{"compound": "orthorhombic CuO", "space_group": "Pca2₁", "system": "using the SnO cell parameters", "method": "HSE06", "largest spin moment on one atom [μB]": 0.665, "lab value": "unstrained CuO (C2/c): ordered moment 0.68 μB (for Cu, roughly, at a low temperature)"}
{"compound": "orthorhombic CuSiO₃", "space_group": "Pmma", "system": "(001)-plane biaxial strain: -0.5%", "method": "r2SCAN+D3(BJ)", "remark": "not the ground state", "largest spin moment on one atom [μB]": 0.722, "energy relative to the unstrained cell [meV/atom]": 0.330, "mean in-plane stress, positive in tension [GPa]": -0.945}
{"compound": "hexagonal Gd₂O₂S", "space_group": "P3̄m1", "method": "PBEsol+SOC", "largest spin moment on one atom [μB]": 6.736, "largest orbital moment on one atom, in size [μB]": 0.018, "lab value": "ordered moment 6.78 μB (powder, for Gd, 1.8 K, magnetisation plateau above 12 T)"}
{"compound": "Ba2FeInO6", "space_group": "Fm-3m", "method": "PBEsol", "remark": "not the ground state; doubtful: two programs disagree under PBEsol", "largest spin moment on one atom [μB]": 2.260}
{"compound": "perovskite GdScO₃", "method": "HISS", "largest spin moment on one atom [μB]": 6.927}
{"compound": "tetragonal GdCuOSe", "space_group": "P4/nmm", "system": "uniaxial strain ∥ [100]: +0.75%", "method": "HSE06", "largest spin moment on one atom [μB]": 6.932, "energy relative to the unstrained cell [meV/atom]": 0.439, "uniaxial stress, positive in tension [GPa]": 1.105}
{"compound": "monoclinic Ba₃RhO₆", "space_group": "C2/m", "method": "r2SCAN", "remark": "not the ground state", "largest spin moment on one atom [μB]": 1.431}
{"compound": "MnZn3Te4", "space_group": "P-42m", "system": "+1.6% biaxial strain in the (110) plane", "method": "vdW-DF2", "largest spin moment on one atom [μB]": 4.132}